First-principles data

Crystal, Space group, System, Theory, Remark, Result, observed
orthorhombic La4RhAg3, Pmm2, -, BEEF-vdW, -, D(E) averaged from about 0.2 eV below to about 0.2 eV above E_F 1.003 states/eV per atom, -
orthorhombic CdHgZn2Te4, Amm2, "ordered, space group Cm, 46% unlike pairs", MACE-MPA-0+D3(BJ) (machine-learned potential), -, average volume per atom 32 Å³ per atom, -
orthorhombic HfZr2Pt2NiAl3, Ima2, -, DFT (PBEsol), "doubtful: the cells may differ in a second way, such as a distortion that only some of them made, so their differences needn't come from the stated change", ΔE relative to the Amm2 configuration -3.800 meV atom⁻¹, -
monoclinic C4Br2F6Te, C2/c, pressurized to 6 GPa, rVV10, -, electron effective mass m* 2.75 m_e, -
trigonal NaPdAu3C6N6, P312, -, DFT (r2SCAN), -, average volume per atom 17 Å³ per atom, -
monoclinic Pd5AuAgIn5, Cm, -, DFT (PBEsol), -, D(E) averaged from about 0.4 eV below to about 0.4 eV above E_F 0.360 states/eV per atom, -
Ce2FeGe4, Amm2, -, DFT (PBEsol), -, ΔE_f -0.6 eV per atom, -
Co2B, P63/mmc, -, DFT (LDA), doubtful, average volume per atom 8 Å³ per atom, Co2B (I4/mcm): volume = 8.85 Å³/atom (diffraction)